First-principles data

PBE+D3(BJ) gives MgSnO2 (P4/nmm) a formation energy of -1.9 eV per atom. PET-OMat-S (machine-learned potential) gives Ga3NPAs (P3m1) (-1.2% biaxial strain in the (11-20) plane) an energy relative to the unstrained cell of 2.887 meV/atom and a mean in-plane stress, positive in tension of -2.109 GPa. DFT (PBE) gives WVN2 (P4/mmm) a magnetic moment of 0.2 μB per atom. In the lab, Cu3Sn (phase not stated) shows a formation enthalpy of -8 kcal/mol, or -0.087 eV/atom (298 K). DFT (PBEsol) gives Cu3Sn (P6_3/mmc) a formation energy of 0.0 eV per atom. r2SCAN meta-GGA gives a two-dimensional crystal of Cu2WS4 (biaxially strained in plane by +1%) an ionization energy of 5.9 eV. EAM (force field) gives CoNiCu2 (Imm2) a shear modulus (Hill average) of 63.24 GPa, a Young's modulus (Hill average) of 163.7 GPa, a Poisson's ratio (Hill average) of 0.294, a longitudinal speed of sound in a polycrystal of 4.957 km/s, a transverse speed of sound in a polycrystal of 2.675 km/s and an elastic Debye temperature of 393.9 K. PBEsol+U predicts that CsVMo2O8 (P-3m1) ([11-20], [0001] shear strain component = +4.5%) has a magnetic moment of 0.2 μB per atom. DFT (PBE) predicts that CrNbVN3 (P-62c) has a formation energy of -0.9 eV per atom. DFT-LDA predicts that YCu (Pm-3m) has a density of states within about 0.2 eV of the Fermi level of 0.571 states/eV per atom and a mean Fermi velocity of 5.959 10⁵ m/s. MACE-MPA-0+D3(BJ) (machine-learned potential) gives TlAlSb2 (P-4m2) (remark: without LO-TO splitting) a highest zone-center phonon of 286 cm⁻¹. DFT (PBEsol) gives B2Te5 (I4/m) an electron effective mass of 0.34 electron masses. DFT (PBEsol) predicts that MnReS4 (P2/m) has a magnetic moment of 0.1 μB per atom. DFT (PBEsol) gives SrSi2 (P4132) (-3% biaxial strain in the (111) plane) an energy relative to the unstrained cell of 20.03 meV/atom and a mean in-plane stress, positive in tension of -4.758 GPa. DFT (PBE) gives AlInGaN3 (I4mm) a volume of 11 Å³ per atom. PBE+D3(BJ) gives TlGaSeTe (P-6m2) an elastic constant C44 of 7.85 GPa and a Poisson's ratio (Hill average) of 0.280. DFT-LDA predicts that ordered Ga0.5Al0.5P (R3m) (biaxially strained by -4.5% in the (0001) plane) has a volume of 19 Å³ per atom. DFT (PBE) gives FeNiB2 (Amm2) (+2.4% biaxial strain in the (001) plane, other dimensions held) a density of states within about 0.2 eV of the Fermi level of 0.385 states/eV per atom, a mean Fermi velocity of 3.473 10⁵ m/s, a spin polarisation near the Fermi level of 12.30 %, a largest spin moment on one atom of 1.289 μB, an energy relative to the unstrained cell of 16.19 meV/atom and a mean in-plane stress, positive in tension of 12.91 GPa. DFT (PBEsol) predicts that HgGeO3 (R32) (under biaxial strain of -3% in the (0001) plane, other dimensions fixed) has an energy relative to the unstrained cell of 33.59 meV/atom and a mean in-plane stress, positive in tension of -16.12 GPa. In the lab, MoB2 (P6/mmm) shows a volume of 8.36 Å³/atom (diffraction). DFT (PBE) predicts that α-MoB2 has a volume of 9 Å³ per atom. DFT (PBE) gives ScGaAlN3 (I4mm) (remark: doubtful) a mean electronic relative permittivity of 9.306 and a long-wavelength refractive index (mean over directions) of 3.051. DFT (PBE) gives BiGaO3 (I4/mcm) (in the LuGaO3 lattice) an electron effective mass of 0.25 electron masses. When unstrained AlAs (zincblende, F-43m) is measured, the smallest direct gap is 2.95 eV (300 K). GW (G₀W₀@LDA) gives zincblende AlAs (under biaxial strain of -4.5% in the (110) plane, other dimensions fixed) a computed smallest direct gap of 3.050 eV. PBE+rVV10L predicts that KPdIn (F-43m) has a density of states within about 0.2 eV of the Fermi level of 0.534 states/eV per atom. HSE06 hybrid DFT gives a two-dimensional crystal of ordered Hf0.5Ti0.5SSe (uniaxially strained by +1.5% along a shortest lattice vector) a computed smallest direct gap of 0.958 eV. DFT (PBEsol) gives Cu3Au-type TaIr3 a density of states within about 0.2 eV of the Fermi level of 0.363 states/eV per atom, a mean Fermi velocity of 6.063 10⁵ m/s, a shear modulus (Hill average) of 225.9 GPa, a Young's modulus (Hill average) of 560.2 GPa, an elastic constant C11 of 581.4 GPa and an elastic constant C12 of 247.7 GPa. DFT (PBEsol) predicts that Mn2Cu2GeSb (Pmm2) has a magnetic moment of 0.9 μB per atom. DFT (PBEsol) gives PdNi3Ge4 (Pm) a formation energy of -0.4 eV per atom. Experiment gives Ru (P63/mmc) a volume of 13.57 Å³/atom (diffraction). PET-OMAD-S (machine-learned potential) predicts that hcp Ru has a volume of 13 Å³ per atom. PBE+U gives K2EuNb2O7 (I4/mmm) a largest spin moment on one atom of 6.650 μB. HSE03 gives a sheet of InGaSSe (-1% uniaxial strain along a shortest lattice vector) an electron affinity of 4.3 eV. PET-OMAD-S (machine-learned potential) gives NbW2CN2 (P-6m2) (uniaxially strained by -2.4% along [0001]) a volume of 10 Å³ per atom. PET-OMAD-S (machine-learned potential) gives hcp Ti (uniaxially strained by +1.5% along [1-100]) (remark: without LO-TO splitting) a highest zone-center phonon of 225 cm⁻¹.